| crystal | symmetry | system | theory | remark | result | lab value |
|---|---|---|---|---|---|---|
| monoclinic Ba₁₆Se₃₂Ti₇Zr | Cm | - | HSEsol | - | volume 30.7 Å³ per atom | - |
| zircon (ZrSiO₄) | - | - | evGW0 | - | calculated band gap 7.70 eV | band gap 6.5 eV (body-centred tetragonal, approximate) |
| simple cubic barium bismuthate | - | (100) surface plane | r2SCAN+rVV10 | - | work function 4.79 eV | - |
| rhombohedral Hf₂N₃Y₂ | R3̄m | (101̄7) surface plane | r²SCAN | - | surface energy 1.32 J/m² | - |
| tetragonal Ga₈NiZr₂ | P4/mmm | - | r²SCAN | - | calculated band gap 0.00 eV | - |
| monoclinic AlCo₄Fe | C2/m | (101) surface plane | r²SCAN | - | work function 4.79 eV | - |
| triclinic La₁₂Se₂₈Sn₅ | P1 | - | r2SCAN+rVV10 | - | density 5.91 g/cm³; energy above competing phases 22 meV/atom; cohesive energy 4.92 eV/atom | - |
| monoclinic Ag₂Cd₂Se₅Sn | C2/m | - | HSE06 | - | calculated band gap 0.00 eV | - |
| BaBi3 | Pm-3m | - | r²SCAN | - | volume 34.1 Å³ per atom | - |
| rhombohedral In₃S₆Sc | R3 | - | HSE06 | - | calculated least direct gap 2.49 eV; calculated band gap with spin-orbit coupling 2.34 eV; density 4.41 g/cm³; energy above competing phases 47 meV/atom | - |
| cubic AlMn₂V | Fm3̄m | - | r²SCAN | - | bulk modulus 107 GPa | - |
| tetragonal diplatinum silicide | - | point defect Feᵢ | LDA | - | binding energy of one added Fe atom -1.67 eV; volume that one added Fe atom takes up 5.4 Å³; change of the cell's net moment with one Fe atom added 1.58 μB | - |
| trigonal Pd₂Se₃Tl | P3̄m1 | (0001) surface plane | the study of adsorption in HSE06+D4 (starting from r2SCAN+rVV10's structures) | - | adsorption energy of O by HSE06+D4 2.34 eV; adsorption energy of S by HSE06+D4 0.72 eV; adsorption energy of O less that of S by HSE06+D4 1.611 eV | - |
| B20 RhGe | P213 | - | r²SCAN | - | formation energy -0.49 eV per atom | RhGe (Pnma): formation enthalpy -110 kJ/mol (by direct synthesis calorimetry) |
| tetragonal Co₅Ru₁₁ | P4/mmm | (210) surface plane | r²SCAN | perhaps lowered by a distortion | surface energy 2.51 J/m² | - |
| orthorhombic PdPt₃₁S₃₂ | Immm | (010) surface plane | r²SCAN | - | ionization potential 5.84 eV | - |